Simulation summary

- tetragonal NiCu6Zn in P4/mmm, no. 123, Ag substituting for Cu (site 1 of 2), substituted fraction x = 1/24: r²SCAN D(E) averaged from about 0.4 eV below to about 0.4 eV above E_F 0.348 states/eV per atom
- SrPd2ZnGa in I-4m2: LDA D(E) averaged from about 0.4 eV below to about 0.4 eV above E_F 0.432 states/eV per atom
- MgPd2Cu in I4/mmm, Au substituting for Pd (site 1 of 2), 1 in 16: LDA D(E) averaged from about 0.4 eV below to about 0.4 eV above E_F 0.251 states/eV per atom
- hexagonal YNi3Ga2 in P6/mmm, no. 191, Ca substituting for Y (6-fold site), substituted fraction x = 1/6: PBEsol D(E) averaged from about 0.4 eV below to about 0.4 eV above E_F 0.542 states/eV per atom
- D019 Fe3Ge: rMS-RPBEl D(E) averaged from about 0.4 eV below to about 0.4 eV above E_F 0.601 states/eV per atom, spin polarisation near the Fermi level -13.54 %, largest single-site spin moment (m_max) 2.353 μ_B; vs expt.: ordered moment = 2 μB (hexagonal kagome, Mn3Sn type, for Fe)
- rhombohedral SrPt3 in R-3m, no. 166, neutral Pt-site vacancy (site 3 of 3), 36-atom host supercell: r2SCAN-L D(E) averaged from about 0.4 eV below to about 0.4 eV above E_F 0.583 states/eV per atom
- NbW3Co2Ni2Ge4 in Pm: LDA D(E) averaged from about 0.4 eV below to about 0.4 eV above E_F 0.641 states/eV per atom
- trigonal ordered Ta0.2Nb1.8C in P3m1, no. 156, B substituting for C (site 2 of 5), dopant: B, 20%: MGGAC D(E) averaged from about 0.4 eV below to about 0.4 eV above E_F 0.426 states/eV per atom